Simulation summary

rutile SnO2 [P42/mnm] by GGA-PBE → theoretical widest gap near the Fermi level 0.633 eV, theoretical gap between filled and empty levels 0.633 eV; vs observed: band gap = 3.8 eV (rutile, powder, UV-vis-NIR diffuse reflectance)
SiSn [F-43m], neutral Sn vacancy, 32-atom cell by HSE → theoretical widest gap near the Fermi level 0.241 eV, theoretical gap between filled and empty levels 0.000 eV
ordered Ga0.5Al0.5N [P3m1], Pb(Ga), 1 in 9 by mBJ → theoretical widest gap near the Fermi level 1.710 eV, theoretical gap between filled and empty levels 0.412 eV
ordered W0.75Mo0.25Se2 [Pmm2], S(Se) (site 1 of 4), 1 in 16 by PBE0@PBE → theoretical widest gap near the Fermi level 1.934 eV, theoretical gap between filled and empty levels 1.934 eV